Computed values

Crystal	Space group	Theory	E$_f$ [eV per atom]	expt.
Sr$_4$BiPO	I4mm	r²SCAN+rVV10	-1.8	-
NbO(AsO$_4$)	P4/n	r2SCAN meta-GGA	-2.1	-
Sr$_3$MnN$_3$	P6$_3$/m	r2SCAN meta-GGA	-0.9	-
SrCr2(P2O7)2	P-1	r²SCAN+U	-2.7	-
Bi$_3$TaO$_7$	P-1	r2SCAN meta-GGA	-1.9	-
Tl$_2$Hg$_2$PdCl$_8$	C2/m	r²SCAN+rVV10	-1.0	-
SrSn2F6	C2/c	r2SCAN meta-GGA	-3.0	-
Sc$_3$Hf$_5$N$_8$	R-3m	r2SCAN meta-GGA	-2.1	-
FrCu$_2$Cl$_3$	Cmcm	r²SCAN+rVV10	-1.2	-
CoGa3	P42/mnm	r2SCAN meta-GGA	-0.2	formation enthalpy -117.6 kJ/mol, or -0.3047 eV/atom (powder, 298 K, direct synthesis calorimetry)
Tl$_2$MnHf$_2$Se$_6$	C2/m	r²SCAN+rVV10	-1.1	-
IrPSe	Pca2$_1$	r2SCAN meta-GGA	-0.8	-